First-principles data

r²SCAN predicts that Au4Sn4Tl3 [Immm] has a bulk modulus K of 56 GPa. r²SCAN+rVV10 gives tetragonal bismuth titanate a magnetic moment per atom of 0.0 Bohr magnetons per atom. the study of adsorption in HSE06 (starting from r²SCAN's structures) gives lanthanum scandate(10-14) surface [R-3c] an OH adsorption energy (HSE06) of 1.29 eV. r²SCAN predicts that scheelite-type strontium molybdate [I41/a] has an electronic dielectric permittivity εel (r2SCAN meta-GGA) of 3.51. r²SCAN predicts that Cu3O12Ru4 [Im-3] has a formation energy from the elements of -1.0 eV atom⁻¹. r²SCANh gives Ba2NO3P [Pnma] a magnetic moment per atom of 0.0 Bohr magnetons per atom. PBE0 gives Ruddlesden-Popper strontium orthotitanate a calculated direct band gap of 4.50 eV, a calculated E_gap with SO coupling of 4.31 eV, a mass per unit volume of 5.05 g/cm3 and a decomposition energy ΔEd (compound minus competing phases) of -11 meV atom⁻¹. In experiments on it, the band gap is 3.25 eV (powder, photoelectrochemical photocurrent spectrum) and the density is 4.7 g/cm³. r²SCAN gives Ru2SeS3 [P21] a formation energy from the elements of -0.6 eV atom⁻¹.